DFT results

EuLi₂Ag₃ in Cmmm, no. 65 was studied in PBEsol, where its volume equals 19.5 Å^3/atom. In the lab, BaH2 (Pnma) shows a volume of 18.54 Å³/atom (diffraction). orthorhombic barium hydride was studied in r²SCAN, where its volume equals 18.4 Å^3/atom. Mo₂AlN₃ in Immm, no. 71 (under 8 GPa) was studied in PBEsol, where its volume equals 9.1 Å^3/atom. Within SevenNet-l3i5+D3(BJ) (machine-learned potential), HfSSe in P2₁/m, no. 11 (uniaxial [001] strain of +1.6%) is found to have a volume of 23.3 Å^3/atom. Experimentally, V (Im-3m) has a volume of 13.82 Å³/atom (diffraction). V in Im-3m was studied in LDA, where its volume equals 12.6 Å^3/atom. Within MACE-MPA-0 (machine-learned potential), Fe₄Co in Fmmm, no. 69 (uniaxial [010] strain of +1%) is found to have a volume of 11.8 Å^3/atom. Within PBEsol, TaWC₂ in R3̄m, no. 166 is found to have a volume of 10.6 Å^3/atom. InGa₂P₃ in P3m1, no. 156 was studied in PBEsol, where its volume equals 21.8 Å^3/atom.